Computed values

formula  symmetry  case  method  remark  result  experiment
c-Si  -  (111) surface plane, slab thickness 15.7 Å, H-passivated  DFT (r2SCAN)  -  calculated bandgap energy 1.10 eV  bulk Si (adamantine, Fd-3m): band gap = 1.12 eV (300 K)
α-LiGaO₂  -  (112̄0) surface plane, 8.7 Å thin film  optB88-vdW  -  electron affinity 3.53 eV  -
ReNCl₄  I4  neutral Re vacancy, 24-atom host supercell, chemical potentials taken from the elemental phases  r2SCAN+rVV10  doubtful: it includes the strain energy of another functional's geometry  defect formation energy 5.55 eV  -
KCaCO3F  -  (11-20) film, about 8 Å thick, with S for the outermost O  hybrid DFT (HSE06)  -  E_vac − E_VBM 6.28 eV  -
PbCdTe2  R-3m  (11-20) surface, 4.5 Å film  PET-MAD-S 1.6 (machine-learned potential)  -  E_surf 0.15 J m⁻²  -
BaAl4  I4/mmm  (100) surface, 4.5 Å film  MACE-MPA-0 (machine-learned potential)  -  E_surf 0.74 J m⁻²  -
m-ZrO₂  -  (010) surface plane, 10.5 Å thin film  optB88-vdW  -  calculated bandgap energy 1.82 eV  bulk ZrO2 (P21/c): band gap = 5.5 eV
Sn2Ge2SeTe3  Cm  (010) surface, 10.8 Å film  RPBE  -  electron affinity 3.75 eV  -